Simulation summary

## monoclinic ordered In0.75Al0.25As0.5P0.5 [Cm], 2 + 2 superlattice
PBEsol results
hole mass (harmonic mean over directions): 0.109 m_e

## trigonal ordered Hg0.5Zn0.5S [P3m1]
LDA results
calculated band gap: 0.23 eV

## hexagonal ordered Hf0.5Ti0.5 [P-6m2], 1 + 1 superlattice
SCAN results
density of states within about 0.4 eV of the Fermi level: 0.993 states/eV per atom

## HfTiZr2N4 [P-6m2], 3 + 3 superlattice
r2SCAN results
density of states within about 0.4 eV of the Fermi level: 0.271 states/eV per atom

## tetragonal Ag1 C1 Mn6 N1 Zn1 [P4mm], 1 + 1 superlattice
PET-OMat-S (machine-learned potential) results
shear modulus (Hill average): 50.56 GPa
Young's modulus (Hill average): 127.5 GPa
highest zone-centre vibration of the computed cell: 644.9 cm⁻¹

## trigonal ordered Hg0.5Zn0.5Se0.5S0.5 [P3m1], 3 + 3 superlattice
PBE results
density: 6.210 g/cm³
mean distance to the nearest neighbour: 2.484 Å
lattice constant a: 4.124 Å
lattice constant c: 20.53 Å
mean distance from Se to its 4 nearest neighbours: 2.591 Å
mean distance from S to its 4 nearest neighbours: 2.501 Å

## monoclinic Cu2 O1 Se1 [C2]
PBEsol results
lattice constant a: 4.537 Å
lattice constant b: 4.472 Å
lattice constant c: 5.814 Å
density: 6.269 g/cm³
mean distance to the nearest neighbour: 2.063 Å
β of the conventional cell: 94.13 °

## Mo1 S2, two-dimensional crystal
optB88-vdW results
remark: doubtful: it includes the strain energy of another functional's geometry
energy of formation: -0.98 eV per atom

## Br1 N1 Zr1, two-dimensional crystal
PBE+D3(BJ) results
energy of formation: -1.81 eV per atom

## trigonal Gd1 O3 Sc1 [P-3m1], 4 + 4 superlattice
rigid-ion Morse (force field) results
volume: 13.2 Å³ per atom
measured: Gd1 O3 Sc1 (Pnma): volume 12.47 Å³/atom (diffraction)

## trigonal ordered MoS0.5Se1.5 [P3m1]
r2SCAN+rVV10 results
mean electron mass: 0.54 electron masses

## tetragonal Li3 P1 S4 [I-42m]
PBE results
hole mass (harmonic mean over directions): 1.445 m_e

## 3C-Ag
PBEsol results
volume: 16.7 Å³ per atom
measured: volume 16.87 Å³/atom (diffraction)

## MoWSi2C4 [P3m1], 1 + 1 superlattice
PET-OMat-S (machine-learned potential) results
energy of formation: 0.27 eV per atom

## tetragonal ordered GaSb0.5As0.5 [P-4m2], 3 + 3 superlattice
PBEsol results
remark: doubtful
shear modulus (Hill average): 30.93 GPa
Young's modulus (Hill average): 78.43 GPa
Poisson's ratio (Hill average): 0.268
Vickers hardness (empirical estimate): 4.671 GPa
longitudinal speed of sound in a polycrystal: 4.224 km/s
transverse speed of sound in a polycrystal: 2.379 km/s

## trigonal Al10 Nb1 W1 [P312], 1 + 1 superlattice
PBEsol results
density: 4.848 g/cm³
mean distance to the nearest neighbour: 2.754 Å
lattice constant a: 4.926 Å
lattice constant c: 8.908 Å
mean distance from W to its 12 nearest neighbours: 2.793 Å
mean distance from Nb to its 12 nearest neighbours: 2.815 Å

## orthorhombic B4 Co1 Fe2 Ni1 [Pmc2_1], 2 + 2 superlattice
PET-OMat-S (machine-learned potential) results
shear modulus (Hill average): 144.1 GPa
Young's modulus (Hill average): 366.9 GPa

## monoclinic Nb2 Re4 Ta1 Ti1 [P2/m], 1 + 1 superlattice
PBE results
remark: doubtful: it includes the strain energy of another functional's geometry
energy of formation: -0.22 eV per atom

## fcc Ir [Fm-3m]
RPBE results
remark: doubtful
density of states within about 0.4 eV of the Fermi level: 1.027 states/eV per atom

## Fe2CoNi [P4/mmm]
PBE results
net moment: 1.83 μB per atom

## ZrSSe, sheet, two layers, turned 180°, S over S
HSE06@PBE results
ionization potential: 6.22 eV

## cubic K1 O3 Ta1 [Pm-3m]
LDA results
volume: 12.2 Å³ per atom
measured: volume 12.69 Å³/atom (298 K, diffraction)

## orthorhombic Co1 Cu2 Ni2 Rh1 [Pmm2], 1 + 1 superlattice
LDA results
net moment: 0.54 μB per atom

## S2 Ta1, two-dimensional crystal, two layers, turned 180°, S over Ta
optB88-vdW results
density of states within about 0.2 eV of the Fermi level: 0.801 states/eV per atom
binding energy of the two layers: 0.468 J/m²